Calculated properties

wurtzite GaP [P63mc] by GFN1-xTB (tight binding) -> volume 23 Å³ per atom [expt.: GaP (F-43m): volume = 20.24 Å³/atom (diffraction)]
Ti3Pd intermetallic [Pm-3n] by DFT (PBEsol) -> volume 16 Å³ per atom
W2IrRh intermetallic [Pmma], 1 + 1 superlattice by PET-OMat-S (machine-learned potential) -> volume 15 Å³ per atom
2H-silicon carbide [P63mc] by DFT (PBEsol) -> volume 10 Å³ per atom [expt.: volume = 10.34 Å³/atom (diffraction)]